crystal & symmetry & system & functional & remark & result & observed \\
\hline
ordered AlP$_{0.5}$As$_{0.5}$ & R3m & - & PBEsol & - & average ε$_∞$ 8.819 & - \\
NiAs-type NbS & - & +3% equibiaxial strain in (0001), other strain components zero & r2SCAN & - & min. optical phonon freq. at Γ (imag. as negative) 134.3 cm^-1 & - \\
Ba2MnMoO6 & Fm-3m & +4.5% biaxial strain in the (001) plane & MACE-MPA-0+D3(BJ) (machine-learned potential) & - & E$_{strain}$ 28.40 meV atom⁻¹; mean in-plane normal stress in the tension-positive convention 6.871 GPa & - \\
Cu2ClI & Pmc21 & - & PBE & - & volume per atom 24.2 Å³/atom & - \\
C15 TaCo$_2$ & - & at the lattice parameters of ZrCo$_2$ & LDA & - & near-Fermi-level density of states (DOS, window half-width ≈ 0.2 eV) 1.537 states/eV per atom; near-E$_F$ spin polarization -11.62 %; maximum atom-resolved spin moment 0.240 μ_B & - \\
In2Hf2O7 & C2/m & - & HSE06@PBE & - & computed E$_{gap}$ 4.25 eV & - \\
Ga$_3$P$_2$As & P3m1 & - & GFN1-xTB (tight binding) & without LO-TO splitting & highest-frequency Γ mode without LO–TO splitting 328 cm^-1 & - \\
ordered Sr$_2$Mo$_{0.5}$W$_{0.5}$CrO$_6$ & I4/mmm & - & LDA & not the ground state & volume per atom 11.5 Å³/atom & - \\
AlB$_2$ & P6/mmm & - & PBEsol & - & theoretical density 3.177 g cm⁻³; mean nearest-neighbour distance 1.948 angstrom; a 3.001 angstrom; lattice parameter c 3.257 angstrom; Al-site bond length averaged over the 12 nearest neighbours 2.378 angstrom & density = 3.19 g/cm³ (298 K), a = 3.005, c = 3.253 Å (X-ray powder diffraction) \\
MoSSe & - & sheet, isotropic in-plane strain of +2% & LDA & without LO-TO splitting & highest-frequency Γ mode without LO–TO splitting 424 cm^-1 & - \\
ordered YSc$_{0.5}$Al$_{0.5}$N$_2$ & Pmm2 & - & PET-OMat-S (machine-learned potential) & - & formation energy per atom -1.49 eV atom⁻¹ & - \\
Li$_2$Co$_3$TaO$_8$ & R$\bar{3}$m & [0001] axis strained uniaxially by -2% & PET-MAD-S 1.6 (machine-learned potential) & - & volume per atom 9.5 Å³/atom & - \\
TlIn2 & P6/mmm & on the lattice of TlBi2 & vdW-DF-cx & doubtful: differences from other cells or methods may come from unequal k-meshes, smearings or other settings; without LO-TO splitting & highest-frequency Γ mode without LO–TO splitting 69 cm^-1 & - \\
SnPt$_2$Se$_6$ & - & sheet & LDA & - & electron affinity χ 4.50 eV & - \\
Ba$_2$CoGa$_3$ & Fmmm & - & PBE & - & a 8.951 angstrom; b 10.09 angstrom; lattice parameter c 14.71 angstrom & - \\
ordered Al$_{0.75}$Ga$_{0.25}$N & Pm$\bar{3}$m & at a pressure of 6 GPa & PBEsol & - & min. optical phonon freq. at Γ (imag. as negative) 233.4 cm^-1 & - \\
ordered CoNiSi$_{0.75}$Ge$_{0.25}$ & Pm & [010] axis strained uniaxially by -2% & PET-OMat-S (machine-learned potential) & - & E$_{strain}$ 2.811 meV atom⁻¹; stress along the uniaxial loading direction (positive for tension) -4.163 GPa & - \\
Li$_5$F$_3$Cl$_2$ & R$\bar{3}$m & at a pressure of 1.5 GPa & r2SCAN & - & volume change -2.478 % & - \\
TaW & Cmmm & - & rev-vdW-DF2 & - & volume per atom 16.8 Å³/atom & - \\
BaPbNb2O6 & P4/mmm & P4/mmm order with 67% unlike pairs & PBEsol & - & volume per atom 13.3 Å³/atom & - \\
In$_2$PN & P$\bar{4}$m2 & - & MACE-MPA-0+D3(BJ) (machine-learned potential) & - & formation energy per atom 0.00 eV atom⁻¹ & - \\
K2PtCl6-type Rb$_2$HfCl$_6$ & - & - & PBEsol & - & volume per atom 28.4 Å³/atom & - \\
ordered WS$_{1.5}$Se$_{0.5}$ & P3m1 & under biaxial strain of -1.2% in the (0001) plane & PBE+D3(BJ) & - & low-frequency dielectric constant 12.1 & - \\
Sc3AlN4 & R-3m & - & SevenNet-0 (machine-learned potential) & - & Hill-averaged shear modulus G$_H$ 106.7 GPa; E$_{VRH}$ 275.8 GPa; elastic constant C$_{11}$ 368.4 GPa; elastic constant C$_{12}$ 162.8 GPa; elastic constant C$_{13}$ 133.4 GPa; elastic constant C$_{33}$ 397.0 GPa & - \\
YSc$_2$N$_3$ & I4/mmm & +2.4% equibiaxial strain in (001), other strain components zero & r2SCAN & - & min. optical phonon freq. at Γ (imag. as negative) 85.51 cm^-1 & - \\
Cd3SSeTe & Imm2 & +1% biaxial strain parallel to (001) & HSE06@PBE & - & computed lowest direct band-gap energy E$_{dir}$ 1.175 eV & - \\
GaVO$_4$ & I$\bar{4}$m2 & - & PET-OMAD-S (machine-learned potential) & without LO-TO splitting & highest-frequency Γ mode without LO–TO splitting 696 cm^-1 & - \\
NbMnCoAl & F$\bar{4}$3m & under biaxial strain of -1.5% in the (001) plane & PW91 & without LO-TO splitting & highest-frequency Γ mode without LO–TO splitting 339 cm^-1 & - \\
cubic perovskite CaMoO3 & Pm-3m & at 6 GPa & r2SCAN & - & near-Fermi-level density of states (DOS, window half-width ≈ 0.2 eV) 0.337 states/eV per atom & - \\
WAs & I4$_1$md & - & LDA & - & elastic constant C$_{13}$ 177.2 GPa; elastic constant C$_{33}$ 281.0 GPa; elastic constant C$_{44}$ 83.46 GPa & - \\
Pb6O & P-31c & -3% biaxial strain in the (0001) plane & TPSS & - & near-Fermi-level density of states (DOS, window half-width ≈ 0.4 eV) 0.426 states/eV per atom; mean in-plane normal stress in the tension-positive convention -2.149 GPa & - \\
Sc2InAl3Mg3O12 & Cm & - & LDA & - & computed E$_{gap}$ 3.63 eV & - \\